Computed values

Compound & Space group & Case & Theory & Remark & Result & observed \\
\hline
NpPd3 & Pm-3m & neutral Pd interstitial, 32-atom cell & LDA & - & near-Fermi-level density of states (DOS, window half-width ≈ 0.4 eV) 2.060 states/eV per atom; total magnetization of the cell 0.000 Bohr magnetons; largest atomic spin magnetic moment 3.218 Bohr magnetons & - \\
Fe$_3$GeTe$_2$ & P6$_3$/mmc & neutral Te interstitial ($\mathrm{Te_{i}}$), 36-atom cell & PBEsol+DMFT & - & long-time d-shell moment in the paramagnet (maximum over sites) 2.203 Bohr magnetons; max. instantaneous d moment 2.528 Bohr magnetons & - \\
InAgAu & I4mm & (110) facet, 12.6 Å film & MVS & - & WF 4.39 eV & - \\
ordered In$_{0.75}$Ga$_{0.25}$Se & P-6m2 & Sb incorporated on the Se sublattice ($\mathrm{Sb_{Se}}$) (site 1 of 4), 1 in 24 & rVV10 & - & theoretical energy gap between occupied and unoccupied states 0.000 eV & - \\
ordered Cd$_{0.5}$Hg$_{0.5}$O & R-3m & - & HSE06 & - & atomic volume 16.8 A^3/atom & Cd0.5Hg0.5O (C2/m): volume = 15.04 Å³/atom (diffraction) \\
SnNiLaLi & F-43m & - & PBEsol+DMFT & - & long-time d-shell moment in the paramagnet (maximum over sites) 0.031 Bohr magnetons; max. instantaneous d moment 0.999 Bohr magnetons & - \\
YPdAu4 & R3m & - & r2SCAN+rVV10 & doubtful: it includes the strain energy of another functional's geometry & ΔE$_f$ -0.56 eV atom⁻¹ & - \\
Ag$_3$RhCa$_4$ & R-3m & neutral Ag monovacancy ($\mathrm{V_{Ag}}$) (next to 3 Ag, 8 Ca and 3 Rh), 32-atom cell, from the pure elements & HSE06 & doubtful: it includes the strain energy of another functional's geometry & energy of formation 0.38 eV & - \\
Al$_4$Ir$_5$Mo & P4/mmm & (101) facet, 11.4 Å film & HSE06 & doubtful: it includes the strain energy of another functional's geometry & surface formation energy 2.99 J m⁻² & - \\
ordered In$_{0.5}$Ga$_{0.5}$N & Pm & Pb incorporated on the In sublattice ($\mathrm{Pb_{In}}$) (site 2 of 3), 1 in 6 & r²SCAN & - & lattice constant a 5.874 Å; b-axis lattice constant 3.370 Å; lattice parameter c 8.303 Å; mean dopant–neighbour distance over the 4 closest atoms 2.232 Å; atomic volume change ΔΩ/Ω$_0$ 2.016 % & - \\
L12 Ru$_3$Nb & - & Ir incorporated on the Ru sublattice ($\mathrm{Ir_{Ru}}$), 1 in 24 & OFR2 & - & near-Fermi-level density of states (DOS, window half-width ≈ 0.4 eV) 1.082 states/eV per atom & - \\
rhombohedral Cr$_2$Se$_3$ & - & - & rSCAN & - & near-Fermi-level density of states (DOS, window half-width ≈ 0.4 eV) 0.166 states/eV per atom; spin polarisation near the Fermi level 87.67 %; largest atomic spin magnetic moment 3.235 Bohr magnetons & ordered moment = 2.6 μB (for Cr, 6.5 K, quoted from the magnetic structure study of Adachi et al.) \\
Al$_4$Co$_5$Fe & P4/mmm & - & r²SCAN & - & atomic volume 11.4 A^3/atom & - \\
AuPO$_4$ & C2/c & - & r²SCAN & - & lattice constant a 7.750 Å; b-axis lattice constant 5.684 Å; lattice parameter c 7.747 Å; mass density 5.731 g/cm3; average nearest-neighbor distance ⟨d$_{NN}$⟩ 1.616 Å; interaxial angle β in the conventional cell 97.56 deg & - \\
Mg5Zn3O8 & P2/m & neutral O vacancy (site 4 of 4), 32-atom cell, from the pure elements & r2SCAN+D4 & - & energy of formation 6.22 eV & - \\
InBi$_3$Sb$_2$Te$_9$ & - & neutral Te monovacancy ($\mathrm{V_{Te}}$) (site 7 of 9) in a sheet, 30-atom cell & PBEsol & - & CBM depth below vacuum 4.54 eV & - \\